Al5N2PAs2 in #160 was studied in PET-OMAD-S (machine-learned potential), where its K_0 equals 94 GPa. Within GAM, Hg4MgZnSe4Te2 in #21 is found to have a K_0 of 34 GPa. Mg2Si in Fm-3m (+2.4% uniaxial strain along [001]) was studied in r2SCANh, where its mean atomic volume equals 21 Å³ per atom. As measured, unstrained Mg2Si (Fm-3m) has a volume of 21.22 Å³/atom (diffraction). Within MN12-SX, TaMoAuPt in Pmmm (on the lattice of TaMoRhPt) is found to have a calculated band-gap energy of 0.0 eV. MgY2Cu in #123 was studied in GGA-PBEsol, where its density of electronic states g(E) within roughly 0.2 eV on either side of the Fermi level equals 1.010 states/eV per atom, its average Fermi velocity equals 2.809 10⁵ m/s, its VRH shear modulus G equals 23.44 GPa, its E_VRH equals 61.11 GPa, its elastic tensor component C11 equals 85.13 GPa and its elastic tensor component C12 equals 44.40 GPa. Within PET-OMat-S (machine-learned potential), Al6C3TeS2 in #5 is found to have a ΔH_f of -0.4 eV atom⁻¹. Within PET-OMat-S (machine-learned potential), lanthanum disulphide (LaS2) in #12 (remark: without LO-TO splitting) is found to have a highest optical phonon frequency at Γ of 399 cm⁻¹. Within HSE, Cs3TeO4H in P-43m is found to have a mean atomic volume of 28 Å³ per atom.